PBE run on ordered Cd0.25Zn0.75S [P3m1, trigonal], (10-10)-plane biaxial strain: +0.75% finished: energy difference ΔE with respect to the unstrained lattice = 0.862 meV/atom, ⟨σ_∥⟩ (tension positive) = 0.849 GPa
PBE run on Co2HfSi2 [I4/mmm] finished: DOS near E_F (about ±0.2 eV) = 0.527 states/eV per atom, unscreened plasma energy averaged over polarisation directions = 4.381 eV, ω_p (basal plane) = 3.645 eV, Drude plasma energy ħω_p along the c axis = 5.570 eV, ρ_0λ averaged over transport directions = 12.39 10⁻¹⁶ Ω m², ab-plane ρ × λ = 16.49 10⁻¹⁶ Ω m²
PBE run on CdPbS2 [R3m, rhombohedral] finished: theoretical density = 5.174 g/cm3, avg. NN distance r_NN = 2.645 Å, lattice constant a = 4.259 Å, c-axis lattice parameter = 23.52 Å, mean radius of the first coordination shell around the sulfur site = 2.676 Å
MACE-MPA-0 (machine-learned potential) run on Al6Co7Ti4 [Im-3m, cubic] finished: volume = 13 Å³/atom
PET-MAD-S 1.6 (machine-learned potential) run on ordered Ta0.8Nb0.2C [R-3m, rhombohedral], (0001)-plane biaxial strain: -1.5% finished: energy difference ΔE with respect to the unstrained lattice = 5.572 meV/atom, ⟨σ_∥⟩ (tension positive) = -5.461 GPa
PBE run on Al8Au3Ti [C222, orthorhombic] finished: DOS near E_F (about ±0.4 eV) = 0.426 states/eV per atom
r2SCAN run on Ru5Mo3 [Pmm2, orthorhombic], (001)-plane biaxial strain: +1.5% finished: lattice constant a = 2.807 Å, unit-cell edge length b = 8.885 Å, c-axis lattice parameter = 4.675 Å, theoretical density = 11.30 g/cm3, avg. NN distance r_NN = 2.703 Å, shortest Mo–neighbor distance in the first coordination shell = 2.694 Å
PBE+D3(BJ) run on InGaZnO4 [R3m], -0.5% uniaxial strain along [11-20] finished: volume = 12 Å³/atom
PET-MAD-S 1.6+D3(BJ) (machine-learned potential) run on zinc-blende InP [F-43m], +2% uniaxial strain along [111] finished: minimum optical phonon frequency ω_min at the Γ point (imaginary modes negative) = 290.0 cm⁻¹
PET-MAD-S 1.6+D3(BJ) (machine-learned potential) run on K3PS4 [I-42m, tetragonal] finished: volume = 33 Å³/atom; vs expt.: K3PS4 (Pnma): volume 26.93 Å³/atom (diffraction)
PBE run on NiCoSi2 [Pmc21, orthorhombic], (010) plane strained biaxially by +3%, remaining dimensions unchanged finished: DOS near E_F (about ±0.2 eV) = 0.378 states/eV per atom, ⟨σ_∥⟩ (tension positive) = 10.88 GPa
r2SCAN run on AuScGe [P63mc, hexagonal], at a pressure of 5 GPa finished: volume = 18 Å³/atom; vs expt.: AuScGe (P63mc) at ambient pressure: volume 18.34 Å³/atom (diffraction)
optB88-vdW run on Al2YLuO6 [P-3m1, trigonal] finished: volume = 12 Å³/atom
PBEsol run on delta′-Ti2N finished: DOS near E_F (about ±0.2 eV) = 0.414 states/eV per atom
SevenNet-0 (machine-learned potential) run on SnTi2PbO6 [R32, rhombohedral] finished: minimum optical phonon frequency ω_min at the Γ point (imaginary modes negative) = -189.9 cm⁻¹
r2SCAN run on orthorhombic Ag2SO4 [Fddd], -1% biaxial strain in the (100) plane finished: hole eff. mass (directional harmonic avg.) = 1.365 m0, energy difference ΔE with respect to the unstrained lattice = 0.794 meV/atom, ⟨σ_∥⟩ (tension positive) = -0.772 GPa
r2SCAN run on tetragonal K2SnCl6 [P4/mnc] finished: theoretical density = 2.711 g/cm3, avg. NN distance r_NN = 2.631 Å, lattice constant a = 6.972 Å, c-axis lattice parameter = 10.32 Å, d_min(Sn–any atom) = 2.442 Å; vs expt.: a = 7.058, c = 9.978 Å (diffraction); K2SnCl6 (cubic, Fm-3m): density 2.71 g/cm³
rev-vdW-DF2 run on MgLi4 [C2/m, monoclinic] finished: DOS near E_F (about ±0.2 eV) = 0.483 states/eV per atom
PET-OMat-S (machine-learned potential) run on NbFePb2O6 [P4/mmm, tetragonal], uniaxial [001] strain of -0.8% finished: volume = 13 Å³/atom
PBEsol run on GaB4N3P2 [R3m, rhombohedral], (0001)-plane biaxial strain: +1% finished: volume = 9 Å³/atom
LDA run on cubic perovskite HfPbO3 finished: computed minimum vertical band gap = 2.399 eV; vs expt.: HfPbO3 (perovskite, Pbam): band gap 3.4 eV (optical measurement)
LDA run on NaCl-type GaTe finished: DOS near E_F (about ±0.2 eV) = 0.368 states/eV per atom, mean magnitude of the group velocity on the Fermi surface = 12.20 10⁵ m/s, energy difference ΔE with respect to the P63/mmc phase = 61.56 meV/atom
PBEsol run on Ge5Si9 [R3m, rhombohedral], (10-10)-plane biaxial strain: -0.5% finished: volume = 21 Å³/atom
r2SCAN run on GaB5As6 [Pmm2, orthorhombic], uniaxial [001] strain of -1% finished: lattice constant a = 3.479 Å, unit-cell edge length b = 10.53 Å, c-axis lattice parameter = 4.894 Å, theoretical density = 5.309 g/cm3, avg. NN distance r_NN = 2.101 Å, shortest As–neighbor distance in the first coordination shell = 2.053 Å